Computed values

r2SCAN+rVV10 predicts that KHTeO3 in P21/c has a volume per atom of 16 Å³/atom.

DFT-HSE06 gives alpha-quartz germanium dioxide a volume per atom of 14 Å³/atom. Experiment gives it a volume of 13.54 Å³/atom (298 K, diffraction).

r2SCAN+U+rVV10 predicts that ordered Na0.4Li0.6FeO2 in Pmmn has a volume per atom of 10 Å³/atom.

r2SCAN+U+rVV10 gives copper selenate (CuSeO4) in P-1 a volume per atom of 12 Å³/atom.

r2SCAN+rVV10 predicts that beryllium selenide (BeSe) in P42/mnm has a volume per atom of 18 Å³/atom.

DFT-PBEsol predicts that cubic antiperovskite Ca3SiO has a volume per atom of 20 Å³/atom. Experiment gives Ca3SiO (Pnma) a volume of 20.98 Å³/atom (diffraction).

DFT-r2SCAN gives ordered Ba0.5Sr0.5Au2O4 in I-4 a volume per atom of 15 Å³/atom.

DFT-r2SCAN gives NbB3 in C2/c a volume per atom of 9 Å³/atom.

optB86b-vdW predicts that GaS2 in Pmm2 has a volume per atom of 25 Å³/atom.

r2SCAN+rVV10 gives ordered Rb0.5Li0.5YGeS3 in P21/m a volume per atom of 25 Å³/atom.

r2SCAN+D4 gives SiSbH in P-3m1 a volume per atom of 23 Å³/atom.

DFT-r2SCAN gives ordered Hf0.5ZrTi0.5Si3Se in Pmma a volume per atom of 17 Å³/atom.

DFT-r2SCAN predicts that Ba2Fe2OSe2F2 in I4/mmm has a volume per atom of 19 Å³/atom. Experimentally, it has a volume of 19.08 Å³/atom (293 K, diffraction).

r2SCAN+rVV10 gives Cu2GaBTe4 in I-42m a volume per atom of 24 Å³/atom.

r2SCAN+rVV10 gives BaCuInS3 in Cm a volume per atom of 24 Å³/atom.

HSE06+D3 predicts that SrAgCuGeS4 in I-4 has a volume per atom of 20 Å³/atom.

DFT-r2SCAN gives ScNbNi6 in P-6m2 a volume per atom of 12 Å³/atom.

r2SCAN+rVV10 gives Li3SbAs2O9 in P-3 a volume per atom of 10 Å³/atom.

DFT-r2SCAN predicts that CmHf6N9 in R-3 has a volume per atom of 14 Å³/atom.

DFT-r2SCAN predicts that V3Mo2O12 in Pbcn has a volume per atom of 16 Å³/atom.

DFT-r2SCAN gives Nd2Sc2SnSiO in C2/m a volume per atom of 22 Å³/atom.

DFT-r2SCAN gives Li11Ga4C24 in P-3m1 a volume per atom of 11 Å³/atom.

DFT-r2SCAN gives MgNb2O4 in Pm a volume per atom of 11 Å³/atom.

r2SCAN+rVV10 predicts that Na3MgP2O6N in P21 (no spin) has a volume per atom of 12 Å³/atom.